When rhombohedral ordered Si₀.₅Ge₀.₅ [#166] (-0.75% biaxial strain in the (0001) plane) is calculated with optB88-vdW, the hole eff. mass (directional harmonic avg.) is 0.087 m₀, the E_strained − E_unstrained is 1.422 meV/atom and the avg. in-plane stress (+ = tension) is -1.388 GPa.
We ran GGA-PBE on tetragonal PbCdS₂ [#123] and found that its electronic DOS in a window of about ±0.4 eV centered on the Fermi energy is 0.299 states/eV per atom.
When ZrTi3Si3Ge [Pm] (+0.75% biaxial strain in the (010) plane) is calculated with GGA-PBEsol, the unit-cell parameter a is 5.116 Å, the unit-cell edge length b is 3.664 Å, the c-axis length is 6.689 Å, the D_calc is 5.188 g/cm3, the average nearest-neighbor distance is 2.528 Å and the shortest center-to-vertex distance in the Si coordination polyhedron is 2.405 Å.
We ran GGA-PBE on tetragonal Sn₃CuO₄ [#123] (on the lattice of CdSn3O4) and found that its average nearest-neighbor distance is 2.154 Å and its mean distance between the copper site and the 6 closest atoms is 2.318 Å.
When Cu2InAlTe4 [I-4] (-2.4% uniaxial strain along [110]) is calculated with LDA, the me* is 0.05 m₀.
When orthorhombic Ti₂ZrBa₃O₉ [#35] (+1.6% biaxial strain in the (100) plane) is calculated with r²SCAN, the me* is 0.71 m₀.
When tetragonal PdPtFe₂ [#139] is calculated with GGA-PBE, the electronic DOS in a window of about ±0.2 eV centered on the Fermi energy is 0.621 states/eV per atom, the mean Fermi speed is 4.537 10⁵ m/s, the spin polarisation in the vicinity of the Fermi level is -44.87 % and the highest spin magnetic moment among all atomic sites is 2.925 Bohr magnetons.
When V2O3F [C2/m] is calculated with PBE+U, the net magnetic moment μ is 0.50 μB/atom.
We ran PBE+D3 on tetragonal ordered BaHg₀.₅Zn₀.₅O₂ [#123] (+2% biaxial strain in the (001) plane, other dimensions held) (remark: doubtful: the gap is so narrow that the bands may be crossed or inverted) and found that its theoretical electronic band gap is 0.05 eV.
We ran GGA-PBE on monoclinic CuAu₂Co [#12] (+6.75% shear strain between [100] and [010]) and found that its electronic DOS in a window of about ±0.2 eV centered on the Fermi energy is 0.957 states/eV per atom, its mean Fermi speed is 2.736 10⁵ m/s, its spin polarisation in the vicinity of the Fermi level is -70.92 % and its highest spin magnetic moment among all atomic sites is 1.740 Bohr magnetons.
When YAlN2 [P3m1] is calculated with GGA-PBE, the me* is 0.25 m₀.
When rhombohedral ordered Cd₀.₅Mg₀.₅S [#160] (+1.5% biaxial strain in the (0001) plane, other dimensions held) is calculated with AM05, the E_strained − E_unstrained is 4.285 meV/atom and the avg. in-plane stress (+ = tension) is 1.817 GPa.
When orthorhombic WTi [#65] (-0.8% biaxial strain in the (010) plane) is calculated with EAM (force field), the V/N is 16.6 A^3/atom.
When trigonal NiFeSe₂ [#164] is calculated with GGA-PBE, the electronic DOS in a window of about ±0.2 eV centered on the Fermi energy is 1.075 states/eV per atom and the mean Fermi speed is 2.558 10⁵ m/s.
We ran r²SCAN on SnGe5Si2 [R3m] (+1.5% biaxial strain in the (0001) plane, other dimensions held) and found that its electronic DOS in a window of about ±0.2 eV centered on the Fermi energy is 0.026 states/eV per atom.
When half-Heusler BiCoZr (-1.5% uniaxial strain along [110]) is calculated with LDA (remark: without LO-TO splitting), the highest optical phonon frequency at Γ is 236 cm⁻¹.
When hexagonal close-packed elemental silver (+2.4% biaxial strain in the (10-10) plane, other dimensions held) is calculated with PET-OMat-S (machine-learned potential) (remark: without LO-TO splitting), the highest optical phonon frequency at Γ is 133 cm⁻¹.
When trigonal InHf₂S₃ [#164] is calculated with GGA-PBE, the V/N is 22.1 A^3/atom.
When trigonal PbSiGe₂ [#156] (-1.6% biaxial strain in the (0001) plane) is calculated with PET-OMAD-S (machine-learned potential), the E_strained − E_unstrained is 4.035 meV/atom and the avg. in-plane stress (+ = tension) is -1.530 GPa.
When monoclinic ordered CdS₀.₇₅Se₀.₂₅ [#8] (-4.5% biaxial strain in the (001) plane) is calculated with HSE06@PBE, the theoretical electronic band gap is 1.61 eV.
When trigonal AlInScN₃ [#156] (-1% biaxial strain in the (0001) plane) is calculated with GGA-PBEsol, the unit-cell parameter a is 3.091 Å, the c-axis length is 7.646 Å, the D_calc is 6.006 g/cm3, the average nearest-neighbor distance is 2.159 Å, the shortest center-to-vertex distance in the N coordination polyhedron is 2.094 Å and the largest N–ligand distance in the first coordination shell is 2.298 Å.
We ran GGA-PBE on tetragonal PTO [#99] (+1% biaxial strain in the (001) plane) and found that its static dielectric constant κ is 36.8. In the lab, unstrained PbTiO3 (tetragonal perovskite, P4mm) shows a static permittivity of 200 (298 K).
We ran SevenNet-l3i5 (machine-learned potential) on tetragonal Re₂InNaO₈ [#82] (remark: without LO-TO splitting) and found that its highest optical phonon frequency at Γ is 931 cm⁻¹.
We ran PET-OMat-S (machine-learned potential) on rhombohedral silver antimony selenide (AgSbSe₂) [#166] and found that its formation enthalpy is -0.18 eV per atom. Measurements on AgSbSe2 (Fm-3m) find a formation enthalpy of -91 kJ/mol (298 K, EMF).
When monoclinic Pt₃IrGe₂Si₂ [#6] (+2% biaxial strain in the (001) plane) is calculated with GGA-PBE, the V/N is 16.2 A^3/atom.
We ran GGA-PBEsol on orthorhombic NbHfN₂ [#74] and found that its electronic DOS in a window of about ±0.4 eV centered on the Fermi energy is 0.368 states/eV per atom.
When RuCoPtSi6 [Imm2] (+1% biaxial strain in the (100) plane) is calculated with r²SCAN, the electronic DOS in a window of about ±0.2 eV centered on the Fermi energy is 0.376 states/eV per atom.
We ran GGA-PBE on monoclinic ordered SnS₀.₂₅Se₀.₂₅Te₀.₅ [#10] (+1.5% biaxial strain in the (001) plane) and found that its unit-cell parameter a is 7.638 Å, its unit-cell edge length b is 4.428 Å, its c-axis length is 7.464 Å, its D_calc is 5.889 g/cm3, its average nearest-neighbor distance is 3.039 Å and its shortest center-to-vertex distance in the Sn coordination polyhedron is 2.975 Å.
When orthorhombic ordered Sc₀.₇₅In₀.₂₅N [#65] (-1.2% biaxial strain in the (001) plane) is calculated with GLLB-SC, the hole eff. mass (directional harmonic avg.) is 0.620 m₀.
We ran PBE+D3 on trigonal ZnCdMgO₃ [#156] (+4.5% uniaxial strain along [0001]) and found that its V/N is 13.8 A^3/atom.
We ran LDA on PtTe [R-3m] and found that its V/N is 22.3 A^3/atom. Experiment gives it a volume of 22.65 Å³/atom (diffraction).
When rhombohedral V₁₇Y₂B₃ [#166] is calculated with GGA-PBE, the unit-cell parameter a is 9.083 Å and the c-axis length is 13.50 Å.